Q: What does EAM (force field) give for TaCoNiAl (#156) (m/n superlattice, m = 3, n = 3)?
A: The bulk modulus B0 is 132 GPa.

Task: estimate the MACE-MPA-0 (machine-learned potential) result for BaSrCaMg (#6) (m/n superlattice, m = 2, n = 2).
Answer: bulk modulus B0 15 GPa

As measured, ZnS (P63mc) has a bulk modulus of 80 GPa (energy-dispersive x-ray diffraction in a diamond anvil cell).
Task: estimate the r2SCAN result for wurtzite ZnS (P63mc).
Answer: bulk modulus B0 78 GPa

Task: estimate the MACE-MPA-0 (machine-learned potential) result for Ca4Co3Ir3Pb2 (#166) (m/n superlattice, m = 1, n = 1).
Answer: bulk modulus B0 91 GPa

Q: What does MACE-MPA-0 (machine-learned potential) give for LiTaFeSn (#216)?
A: The bulk modulus B0 is 187 GPa.

Task: estimate the PET-OMat-S (machine-learned potential) result for TaWRu4In2 (P-3m1) (3 + 3 superlattice).
Answer: bulk modulus B0 221 GPa

Task: estimate the MACE-MPA-0 (machine-learned potential) result for ordered NbCo2Al0.5Ga0.5 (#123) (m/n superlattice, m = 1, n = 1).
Answer: bulk modulus B0 211 GPa

Q: What does SevenNet-l3i5 (machine-learned potential) give for NaLaNiCuAs2 (P3m1) (1 + 1 superlattice)?
A: The bulk modulus B0 is 44 GPa.

Q: What does r2SCAN give for VPdPt (#59) (m/n superlattice, m = 2, n = 2)?
A: The bulk modulus B0 is 239 GPa.

Q: What does PBEsol give for LaCePt8 (P4/nmm) (2 + 2 superlattice)?
A: The bulk modulus B0 is 177 GPa.

Q: What does optB88-vdW give for ordered Hf0.5Zr0.5B2 (#191) (m/n superlattice, m = 1, n = 1)?
A: The bulk modulus B0 is 245 GPa.

Task: estimate the PET-OMAD-S (machine-learned potential) result for ordered Cd0.5Hg0.5AsP (#5) (m/n superlattice, m = 1, n = 1).
Answer: bulk modulus B0 43 GPa

Q: What does PBEsol give for TiIrRh (#10) (m/n superlattice, m = 1, n = 1)?
A: The bulk modulus B0 is 265 GPa.

Q: What does SevenNet-0 (machine-learned potential) give for Ti6AlSn (#187) (m/n superlattice, m = 1, n = 1)?
A: The bulk modulus B0 is 111 GPa.

Q: What does HSE06 give for ordered Hf0.5Ti0.5Cr2 (#216) (m/n superlattice, m = 1, n = 1)?
A: The bulk modulus B0 is 221 GPa.

Q: What does PET-OMat-S (machine-learned potential) give for ordered TaMo0.5W0.5N (#11) (m/n superlattice, m = 2, n = 2)?
A: The bulk modulus B0 is 309 GPa.

Q: What does PBEsol give for ordered KAlSe0.5S1.5 (#8)?
A: The bulk modulus B0 is 55 GPa.

Task: estimate the SevenNet-0 (machine-learned potential) result for Zr2CoNiGe2 (#14) (m/n superlattice, m = 2, n = 2).
Answer: bulk modulus B0 155 GPa

Q: What does PET-OMat-S (machine-learned potential) give for HfIn3 (#139)?
A: The bulk modulus B0 is 79 GPa.

Task: estimate the PET-OMat-S (machine-learned potential) result for MgFePt2 (Pmmm).
Answer: bulk modulus B0 163 GPa

Q: What does vdW-DF-C09 give for KBaSb (#194)?
A: The bulk modulus B0 is 27 GPa.

Q: What does MACE-MPA-0 (machine-learned potential) give for YPtNiIn (#186)?
A: The bulk modulus B0 is 105 GPa.

Q: What does PET-OMAD-S (machine-learned potential) give for Mo2SiP (#26) (m/n superlattice, m = 1, n = 1)?
A: The bulk modulus B0 is 202 GPa.

Q: What does PET-OMAD-S (machine-learned potential) give for Nb2Mo2C3 (#160) (m/n superlattice, m = 4, n = 4)?
A: The bulk modulus B0 is 253 GPa.